Calculated properties

Q: What does LAK give for ordered SrTi₀.₅Zr₀.₅Se₃ in #123 (remark: doubtful: it includes the strain energy of another functional's geometry)?
A: The formation enthalpy is -1.44 eV atom⁻¹.

Q: What does GGA-PBEsol give for a two-dimensional crystal of GeSSe (remark: doubtful: the smearing may have much effect on the result)?
A: The mean in-plane stiffness (2D Young's modulus) is 32.83 N/m.

Task: estimate the DFT-LDA result for CaAl₂HfO₆ in #155.
Answer: average volume per atom 9.5 Å^3/atom

Q: What does revPBE+D3(BJ) give for PbSiAs₂ in #160?
A: The formation enthalpy is 0.21 eV atom⁻¹.

Task: estimate the GGA-PBEsol result for BeSiCO in #38.
Answer: electron effective mass m* 0.29 mₑ

Q: What does r²SCAN give for Pd₅TlAs in #123 (ε_[100] = +1%, uniaxial)?
A: The density of states within about 0.2 eV of the Fermi energy is 0.157 states/eV per atom, the energy difference ΔE with respect to the unstrained lattice is 0.485 meV atom⁻¹ and the σ_uniaxial (tensile > 0) is 0.963 GPa.

Task: estimate the GGA-PBEsol result for Mn₅Pd in #164 (fixed Co₅Pd cell) (remark: doubtful).
Answer: average nearest-neighbor distance 2.405 Å and average of the 12 shortest interatomic distances from the Mn site 2.489 Å

Task: estimate the GGA-PBE result for VNbO₄ in #65 (+1.6% biaxial strain parallel to (001)).
Answer: density of states within about 0.2 eV of the Fermi energy 0.508 states/eV per atom, degree of spin polarisation around EF 79.46 % and maximum local spin moment 1.458 μ_B

Q: What does PET-OMat-S (machine-learned potential) give for anatase (TiO₂)?
A: The lowest optical phonon frequency at Γ (imaginary shown as negative) is 100.0 cm-1.

Task: estimate the DFT-LDA result for spinel ZnIn2O4 in Fd-3m (-1% uniaxial strain along [110]).
Answer: calculated electronic band gap 1.17 eV

Task: estimate the PET-OMat-S (machine-learned potential) result for Sc₃NTe₃ in #189.
Answer: elastic stiffness constant C44 6.28 GPa

Q: What does GGA-PBE give for cubic LaAlO₃ in #221?
A: The calculated minimum direct band gap is 3.625 eV.
As measured, LaAlO3 (perovskite, R-3c) has a band gap of 5.6 eV.

Q: What does GW (G0W0 from PBE) give for ordered Si₀.₆₂₅Ge₀.₃₇₅ in #215 (-1.2% biaxial strain parallel to (111))?
A: The calculated minimum direct band gap is 0.841 eV.

Task: estimate the PBE+U result for maricite-type AgMnVO₄.
Answer: formation enthalpy -1.89 eV atom⁻¹

Q: What does PET-MAD-S 1.6 (machine-learned potential) give for WO₃ in #129?
A: The Voigt–Reuss–Hill shear modulus is 85.62 GPa, the Young's modulus (Voigt–Reuss–Hill average) is 215.0 GPa and the ΔE relative to Pm-3m is -33.79 meV atom⁻¹.

Q: What does MEAM (force field) give for Ti₃Ni₃Al₂ in #6 (ε_[001] = +1%, uniaxial)?
A: The energy difference ΔE with respect to the unstrained lattice is 0.775 meV atom⁻¹ and the σ_uniaxial (tensile > 0) is 1.766 GPa.

Task: estimate the r²SCAN result for PbSrRu₂O₆ in #44 (fixed BaSrRu₂O₆ cell).
Answer: density of states within about 0.2 eV of the Fermi energy 0.292 states/eV per atom, degree of spin polarisation around EF -92.19 % and maximum local spin moment 1.450 μ_B

Q: What does WC give for L21 Co₂FeIn?
A: The total magnetic moment per atom is 1.27 μB per atom.

Task: estimate the GGA-PBEsol result for Mg4Se3Te in P3m1 (+1.6% uniaxial strain along [1-100], other dimensions held).
Answer: static εr 7.8

Task: estimate the AM05 result for C15 CaPd2 in Fd-3m.
Answer: polycrystalline Poisson's ratio ν (Hill average) 0.317, polycrystalline longitudinal sound velocity 4.738 km/s, polycrystalline transverse sound velocity 2.451 km/s and θD from the mean sound velocity 310.2 K

Q: What does PET-OMat-S (machine-learned potential) give for β-NaFeO2-type MgSiN₂ (-0.8% biaxial strain parallel to (001))?
A: The average volume per atom is 10.7 Å^3/atom.

Q: What does GGA-PBEsol give for Ru₂Ni in #194?
A: The formation enthalpy is 0.09 eV atom⁻¹.

Task: estimate the r²SCAN result for ScAsO₄ in #82 (remark: without LO-TO splitting).
Answer: highest-frequency Γ mode without LO–TO splitting 974 cm-1

Q: What does PET-OMat-S (machine-learned potential) give for rock salt LaSb in #225 (+2% biaxial strain parallel to (001))?
A: The average volume per atom is 36.4 Å^3/atom.
Experiment gives unstrained LaSb (Fm-3m) a volume of 33.93 Å³/atom (diffraction).